formula, space group, system, functional, result, experimental value
Ag-Cu-Al compound Ag2CuAl, "P4mm, no. 99", -, r²SCAN, real dielectric function ε_1(633 nm) -14; ε″(633 nm) 13, -
rubidium cadmium zinc chloride (Rb2CdZnCl6), "R-3, no. 148", -, r2SCAN+rVV10, conduction-band density-of-states effective mass 0.30 m0; CB effective density of states at room temperature 4.1e+18 cm⁻³; energy offset of the second conduction band from the first 3.71 eV; hole mass 1.0 m0; density of states effective mass of holes 5.2 m0; effective DOS N_v (T = 300 K) 3e+20 cm⁻³, -
TiTaCo2Ir2Zn2, "P-4m2, no. 115", -, r²SCAN, ΔH_f -0.51 eV/atom, -
rubidium calcium magnesium antimonide (Rb2CaMgSb2), "P-4m2, no. 115", -, r2SCAN+rVV10, shear modulus of elasticity 12.1 GPa; Young's modulus 30.9 GPa; Poisson's ratio ν 0.27; density ρ 3.61 g cm⁻³; bulk modulus B 22.7 GPa; A^U 0.92, -
Y4Te2SeS4, "C2/m, no. 12", -, r²SCAN, r2SCAN gap without SOC 1.68 eV, -
NiICl4, C2/c, -, HSE, calculated E_g 0.00 eV, -
HgSnSe, Cmcm, 119Sn Mössbauer spectrum, r2SCAN+rVV10, isomer shift at Sn nuclei (CaSnO3 or SnO2 standard) 3.23 mm/s; Mössbauer quadrupole splitting of tin -1.24 mm/s; EFG V_zz (Sn) 14.1 ×10²¹ V/m²; EFG asymmetry (Sn) 0.60, -
Zr-Co-Au compound Zr4CoAu, "P4/mcc, no. 124", -, r²SCAN, total magnetic moment per atom 0.00 μB per atom, -
Cu2HgSiSe4, Pmn21, -, r²SCAN, bulk/shear modulus ratio 2.57; P-wave velocity V_P 4.01 km s⁻¹; shear sound velocity 2.03 km s⁻¹; Debye velocity 2.28 km s⁻¹; characteristic Debye temperature Θ 240 K; minimal lattice thermal conductivity (k_min) 0.56 W/(m·K), -
La2Ag3, Fdd2, -, r²SCAN, ΔH_f -0.21 eV/atom, -
CaSb, P-62m, -, r2SCAN+rVV10, wavelength of the reflectance dip 580 nm; dip reflectance 36 %, -
C12H20, "P-1, no. 2", -, r2SCAN+rVV10, average volume per atom 7.2 Å³ per atom, "volume = 7.89 Å³/atom (2 K, diffraction)"
C3H3InO6, P63, -, HSE, calculated minimum direct band gap 6.80 eV; calculated band gap with SOC 6.80 eV, -
vanadium cobalt germanide (V6CoGe), "Pm-3, no. 200", -, r²SCAN, average volume per atom 12.8 Å³ per atom, -
Y-Ru-Pd compound Y2RuPd, "Fm-3m, no. 225", -, r²SCAN, avg. Bader vol. (Y) 14.8 Å3; avg. Bader vol. (Ru) 27.0 Å3; avg. Bader vol. (Pd) 24.7 Å3, -
Ca-Pd-Ga compound Ca2Pd4Ga5, "Fmmm, no. 69", -, r²SCAN, single-crystal elastic constant C11 143 GPa; single-crystal elastic constant C12 60.8 GPa; single-crystal elastic constant C13 76.5 GPa; single-crystal elastic constant C22 116 GPa; single-crystal elastic constant C23 74.0 GPa; single-crystal elastic constant C33 175 GPa, -